Simulation summary

ordered Sn0.5Ge0.5 [No. 166], (0001) surface, 7.2 Å film with H-terminated surfaces; PBEsol (remark: doubtful: the gap is so narrow that the bands may be crossed or inverted); calculated lowest direct band-gap energy E_dir: 0.053 eV
Ga2O3, (100) film, about 12 Å thick, with Al for the outermost Ga; HSE06; calculated lowest direct band-gap energy E_dir: 4.090 eV
ordered Cd0.5Zn0.5Se0.5Te0.5 [No. 156], (11-20) surface, 4.4 Å thin film; HSE06@PBE; calculated lowest direct band-gap energy E_dir: 3.109 eV
OsSbSe [No. 14], (100) surface, 11.7 Å thin film; SCAN; calculated lowest direct band-gap energy E_dir: 0.392 eV
wurtzite BP, (10-10) surface, 16.5 Å thin film; HSE06; calculated lowest direct band-gap energy E_dir: 2.232 eV; vs measured: BP (F-43m): smallest direct gap = 4.25 eV (film, photo- and electroreflectance)
B3BiAsSb [No. 156]; HSE06; calculated lowest direct band-gap energy E_dir: 1.253 eV
ordered PbTe0.5S0.5 [No. 166], (11-20) surface, 8.9 Å thin film; HSE06@PBE; calculated lowest direct band-gap energy E_dir: 1.787 eV
CdTeMoO6 [P-421m]; PBEsol; calculated lowest direct band-gap energy E_dir: 3.029 eV; vs measured: band gap = 3.59 eV (tetragonal)
A-type Y2O3 [P-3m1], (11-20) surface, 7.3 Å film; LDA; calculated lowest direct band-gap energy E_dir: 2.926 eV; vs measured: bulk Y2O3 (bixbyite, Ia-3): band gap = 5.5 eV
rhombohedral SbI3 [No. 148], isolated sheet, N = 2 layers; PBE+D3(BJ); calculated lowest direct band-gap energy E_dir: 2.134 eV; vs measured: bulk SbI3 (R-3): band gap = 2.3 eV
3R-GaSe, isolated sheet, 1 ML; PBE0@PBE; calculated lowest direct band-gap energy E_dir: 3.638 eV; vs measured: GaSe (R3m): band gap = 2.3 eV (film, doped, 3 layers, 77 K, Scanning tunnelling spectroscopy)
ordered Sn0.5Ge0.5Bi2Te4 [No. 12], isolated sheet, 1 ML; PBE0@PBE; calculated lowest direct band-gap energy E_dir: 1.856 eV